First-principles data

With rSCAN, we obtain for a 2D sheet of 2H-WTe₂ (2L) an ionization energy of 4.83 eV.

With MACE-MPA-0 (machine-learned potential), we obtain for the (0001) hexagonal ZnAg₃ surface (No. 194) (9.3 Å slab) a surface energy of 0.72 J/m2.

With PBEsol, we obtain for monoclinic Li₂H₄O₂BrCl (No. 11) a static permittivity of 9.9.

With PBE, we obtain for the (110) tetragonal RuRhAl₂ surface (No. 123) (6.3 Å slab) a work function of 4.81 eV.

With r2SCAN, we obtain for orthorhombic Na₂Bi₂SO₃ (No. 44) (remark: doubtful: the cell and its end members may not have kept one structure) an energy of mixing from NaBiS2 and NaBiO2 in the I41/amd structure of 81.01 meV/atom.

With PBE, we obtain for TaNbO5 (Pmc21) a shear modulus (Hill average) of 21.65 GPa, a Young's modulus (Hill average) of 48.27 GPa and an energy of mixing from Ta2O5 and Nb2O5 in the Pbam structure of 1.478 meV/atom.

Calculations on orthorhombic ordered W₀.₄Mo₀.₆ (No. 69) with EAM (force field) yield a volume of 15.8 Å³/atom.

Calculations on the (110) B2 NiAl surface (12.1 Å slab) with PBE yield a density of states within about 0.2 eV of the Fermi level of 0.497 states/eV per atom.

Calculations on the (001) orthorhombic Mg₆SiGe₂ surface (No. 71) (20.2 Å slab) with HSE06@PBE (remark: doubtful: the step to a band edge, which was taken from another method's bands, may not hold here) yield an ionization energy of 4.20 eV.

Calculations on rhombohedral La₄Zr₂SiO₁₂ (No. 148) with r2SCAN yield an energy of formation of -3.66 eV/atom.

With LDA, we obtain for trigonal In₂GaSb₃ (No. 156) (+2% biaxial strain in the (0001) plane ({111} of the parent cubic lattice)) (remark: doubtful) a density of states within about 0.4 eV of the Fermi level of 0.070 states/eV per atom.

With r2SCAN, we obtain for the (001) monoclinic Fe₄Co surface (No. 15) (8.8 Å slab) (remark: doubtful) a density of states within about 0.2 eV of the Fermi level of 1.697 states/eV per atom.

With PBE+D3(BJ), we obtain for monoclinic ordered Al₀.₅Ga₁.₅O₃ (No. 8) (remark: doubtful: it includes the strain energy of another functional's geometry) an energy of mixing from Ga2O3 and Al2O3 in the C2/m structure of 1.196 meV/atom.

With PBEsol, we obtain for the (110) surface of NaLiCl2 (P4/mmm) (13.4 Å film) a mean distance to the nearest neighbour of 2.598 Å, a distance between the film's outermost nuclei of 11.04 Å and a shortest distance between two atoms of 2.437 Å.

In the lab, P3N5 (Imm2) shows a volume of 9.25 Å³/atom (diffraction). With PBEsol, we obtain for γ-P₃N₅ a volume of 9.3 Å³/atom.

With LDA, we obtain for the (001) monoclinic PdSb₂ surface (No. 15) (6.0 Å slab) a work function of 4.92 eV.

With HSE06, we obtain for the (101̄0) rhombohedral ordered Sc₀.₅Al₀.₅N surface (No. 166) (5.3 Å slab) a calculated smallest direct gap of 1.744 eV.

Calculations on a slab cut parallel to the (001) plane of Fe (thickness ~8 Å, Co replacing the outermost Fe atoms) with PBE (remark: doubtful: the cells may be in different spin or electronic states, so their differences needn't come from the stated change) yield a work function of 4.66 eV.

With PBE+D3(BJ), we obtain for monoclinic TaSn₂S₃Se₃ (No. 8) a density of states within about 0.2 eV of the Fermi level of 0.217 states/eV per atom.

With RPBE, we obtain for a 2D sheet of InCr₂FeO₄Cl₄ (remark: not the ground state; doubtful) a work function of 5.91 eV.

In the lab, TlAlF4 (P4/mmm) shows a volume of 14.36 Å³/atom (diffraction). Calculations on tetragonal TlAlF₄ (No. 123) with SevenNet-l3i5 (machine-learned potential) yield a volume of 14.8 Å³/atom.

With PBEsol, we obtain for orthorhombic Sc₂AlInN₄ (No. 25) a volume of 10.9 Å³/atom.

Calculations on the (112̄0) rhombohedral ordered W₀.₅Mo₀.₅B₂ surface (No. 160) (9.0 Å slab) with PBE yield a calculated band gap of 0.00 eV.

With LDA, we obtain for tantalum-site hafnium (next to 2 As and 4 P) in orthorhombic ordered TaAs₀.₅P₀.₅ (No. 44) (Hf doping level: 25%) (remark: doubtful) a density of states within about 0.4 eV of the Fermi level of 0.408 states/eV per atom.